DFT results

Q: What does PET-MAD-S 1.6 (machine-learned potential) give for CaAgCuSi$_{2}$ (space group I$\bar{4}$m2) (P = 1.5 GPa) (remark: without LO-TO splitting)?
A: The highest zone-center phonon is 438 cm-1.

Q: What does HSE give for AgAs$_{3}$ (space group R$\bar{3}$m)?
A: The calculated band gap is 0.00 eV.

Task: estimate the r²SCAN+rVV10 result for Ir$_{2}$CuZn$_{5}$ (space group I4/mmm).
Answer: formation energy -0.22 eV/atom

Task: estimate the GGA-PBEsol result for Y$_{2}$Sc$_{2}$AlN$_{5}$ (space group Immm).
Answer: shear modulus (Hill average) 124.2 GPa, Young's modulus (Hill average) 305.7 GPa, Poisson's ratio (Hill average) 0.231, longitudinal speed of sound in a polycrystal 8.407 km/s and transverse speed of sound in a polycrystal 4.972 km/s

Q: What does r²SCAN give for Y3GeSe2 (space group C2/m)?
A: The density of states within about 0.4 eV of the Fermi level is 0.295 states/eV per atom and the highest zone-centre vibration of the computed cell is 215.9 cm⁻¹.

Q: What does r²SCAN give for ordered Mg$_{0.75}$Zn$_{0.25}$O (space group Pm$\bar{3}$m)?
A: The volume is 9.4 Å³/atom.

Q: What does r²SCAN give for AgPd$_{2}$Sn (space group P4/mmm)?
A: The density is 10.80 g/cm³, the mean distance to the nearest neighbour is 2.812 Å, the mean distance from Pd to its 12 nearest neighbours is 2.902 Å and the mean distance from Ag to its 12 nearest neighbours is 2.902 Å.

Q: What does PET-MAD-S 1.6 (machine-learned potential) give for NaBeAs (space group P-6m2)?
A: The formation energy is -0.52 eV/atom.

Task: estimate the GGA-PBEsol result for Ta$_{2}$SiB (space group P6$_{3}$/mmc) (in the unit cell of Ta$_{2}$GaB).
Answer: density of states within about 0.2 eV of the Fermi level 0.339 states/eV per atom

Task: estimate the rVV10 result for orthorhombic SiS$_{2}$ (space group Ibam) (uniaxial strain ∥ [100]: +3%) (remark: doubtful: it relaxed to a cell whose proportions differ from the given one's by over 8%).
Answer: energy relative to the unstrained cell 0.408 meV/atom and uniaxial stress, positive in tension 0.179 GPa

Task: estimate the r²SCAN result for MgCN$_{2}$ (space group R$\bar{3}$m) (uniaxial strain ∥ [11$\bar{2}$0]: -1%).
Answer: calculated band gap 4.17 eV

In experiments on NbPtSi (Pnma), the volume is 15.00 Å³/atom (diffraction).
Task: estimate the r²SCAN result for NbPtSi (space group P6$_{3}$mc).
Answer: volume 15.5 Å³/atom

In the lab, unstrained Y2S3 (monoclinic, P21/m) shows a band gap of 2.58 eV.
Q: What does TASK give for Y2S3 (space group R-3) (on the lattice of Sc2S3)?
A: The calculated smallest direct gap is 3.318 eV.

Task: estimate the r²SCAN result for MgHfN$_{2}$ (space group I4$_{1}$/amd) (remark: without LO-TO splitting).
Answer: highest zone-center phonon 584 cm-1

Q: What does GGA-PBEsol give for BeZnS$_{2}$ (space group P$\bar{4}$m2) (remark: without LO-TO splitting)?
A: The highest zone-center phonon is 568 cm-1.

Q: What does GGA-PBEsol give for AuGaSe2 (space group P42/m) (-1% biaxial strain in the (110) plane)?
A: The volume is 28.8 Å³/atom.

Q: What does GGA-PBEsol give for Pt2AuCu3 (space group P4/mmm) (remark: without LO-TO splitting)?
A: The highest zone-center phonon is 214 cm-1.

Q: What does PBEsol+D3(BJ) give for I4BrCl (space group P1) (remark: doubtful: it includes the strain energy of another functional's geometry)?
A: The formation energy is -0.54 eV/atom.

Task: estimate the GGA-PBEsol result for Y$_{6}$PO$_{12}$ (space group R$\bar{3}$).
Answer: elastic constant C33 259.8 GPa, elastic constant C44 66.70 GPa, Poisson's ratio (Hill average) 0.297, longitudinal speed of sound in a polycrystal 6.676 km/s, transverse speed of sound in a polycrystal 3.585 km/s and elastic Debye temperature 511.7 K

Task: estimate the SevenNet-0 (machine-learned potential) result for Ca$_{2}$SiF$_{8}$ (space group C2/m).
Answer: lowest optical phonon at the zone centre (negative if imaginary) 96.68 cm⁻¹

Task: estimate the GGA-PBEsol result for SrSnO$_{3}$ (space group Imma) (shear strain of +4.5% between the [001] and [100] directions).
Answer: lowest optical phonon at the zone centre (negative if imaginary) 69.03 cm⁻¹, mean electronic relative permittivity 4.482 and long-wavelength refractive index (mean over directions) 2.117

Q: What does HSE give for PbHg$_{4}$Se$_{2}$Te$_{3}$ (space group I$\bar{4}$m2)?
A: The volume is 35.1 Å³/atom.

Task: estimate the GGA-PBEsol result for Pb$_{2}$AlTaO$_{6}$ (space group Fm$\bar{3}$m).
Answer: hole mass (harmonic mean over directions) 0.432 m_e, shear modulus (Hill average) 98.10 GPa, Young's modulus (Hill average) 250.9 GPa, elastic constant C11 299.0 GPa and elastic constant C12 133.8 GPa

When unstrained LaZnPO (P4/nmm) is measured, the band gap is 1.5 eV (approximate).
Q: What does AM05 give for LaZnPO (space group R$\bar{3}$m) (uniaxial strain ∥ [11$\bar{2}$0]: -3%)?
A: The calculated smallest direct gap is 1.212 eV.